Computed values

[HSE] TiₓV₁₋ₓO₂ (x = 0.875) (Pbca), chemically disordered alloy: computed band gap = 2.78 eV [experiment: undoped Ti0.875V0.125O2 (alloy, I41/amd): band gap = 2.59 eV (295 K, diffuse reflectance)]
[r²SCAN] iron cobalt arsenide (FeCoAs) (P6̄2m): computed band gap = 0.00 eV
[HSE] Ge(Se₁₋ₓSₓ)₂ (x = 0.8905) (I4̄2d), chemically disordered alloy: computed band gap = 3.24 eV
[HSE] InₓAl₁₋ₓN (x = 0.25) (P6₃mc), chemically disordered alloy: computed band gap = 3.60 eV
[HSE] Sr₃Si₀.₆₂₅Ge₀.₃₇₅O (Pnma), chemically disordered alloy: computed band gap = 0.70 eV
[HSE] In0.489Al0.511Sb (F-43m), random alloy: computed band gap = 1.31 eV
[HSE] Al₃.₅Rh₀.₅C₃ (R3̄m), chemically disordered alloy (remark: Its Rh was calculated without spin, though such an ion may have a moment. In our three tests the state with spin was the lower, so these values may be a wrong state's): computed band gap = 0.47 eV
[HSE] GdTiₓGa₁₋ₓO₃ (x = 0.375) (Pnma), chemically disordered alloy: computed band gap = 2.48 eV
[HSE] BₓGa₁₋ₓAs (x = 0.964) (F4̄3m), chemically disordered alloy: computed band gap = 1.79 eV
[HSE] Ni0.25Mg1.75V2O7 (P21/c), random alloy: computed band gap = 4.34 eV
[HSE] Sr₃VRuO₇ (I4/mmm), chemically disordered alloy: computed band gap = 0.60 eV
[HSE] ScₓBi₁₋ₓVO₄ (x = 0.75) (I4₁/amd), chemically disordered alloy: computed band gap = 3.78 eV
[HSE] Te(O₁₋ₓSₓ)₂ (x = 0.125) (P4₁2₁2), chemically disordered alloy: computed band gap = 3.07 eV
[HSE] NiTa1.5Sb0.5O6 (P42/mnm), random alloy: computed band gap = 4.56 eV
[HSE] YNbₓTa₁₋ₓO₄ (x = 0.1) (C2/c), chemically disordered alloy: computed band gap = 5.47 eV
[HSE] CuGaTe0.208Se1.792 (I-42d), random alloy: computed band gap = 1.34 eV